First-principles data

| Crystal | Space group | Case | Theory | Remark | Result | experiment |
|---|---|---|---|---|---|---|
| monoclinic CuMnF4 | P2/c | - | r²SCAN+U | - | E_form -2.4 eV atom⁻¹ | - |
| Zr2CN | P4/mmm | no spin | DFT (r2SCAN) | - | D_calc 6.89 g/cm³; E_coh 7.47 eV atom⁻¹; DOS(EF) 0.24 per eV per atom | - |
| monoclinic beryllium fluoride (BeF2) | C2/c | - | DFT (r2SCAN) | - | mean atomic volume 11 A^3/atom | BeF2 (P6222): volume 12.43 Å³/atom (diffraction) |
| tetragonal NiTeCl | P42/mmc | - | DFT (r2SCAN) | the magnetic order is undecided | total magnetic moment per atom 0.0 μB/atom | - |
| rhombohedral La3O2S2 | R-3m | - | DFT (PBE) | - | incompressibility 89 GPa | - |
| rhombohedral AgRuO3 | R-3c | - | DFT (r2SCAN) | - | total magnetic moment per atom 0.0 μB/atom | - |
| tetragonal Th2SbN2 | I4/mmm | - | DFT (r2SCAN) | - | total magnetic moment per atom 0.0 μB/atom | - |
| Y6Bi2Se5S7 | Pm | - | r²SCAN+D4 | - | formation energy with respect to competing phases 59 meV atom⁻¹ | - |
| rhombohedral Ba3Cd2Sb2Te2 | R-3m | - | r²SCAN+rVV10 | - | mean atomic volume 37 A^3/atom | - |
| tetragonal Mg2Mn2Fe6As5 | P4 | - | DFT (r2SCAN) | - | E_form -0.3 eV atom⁻¹ | - |
| hexagonal LuBeGe | P63/mmc | - | DFT (r2SCAN) | - | mean atomic volume 17 A^3/atom | - |
| hexagonal Ba2GaNbO6 | P63/mmc | - | r²SCANh | - | E_form -2.9 eV atom⁻¹ | - |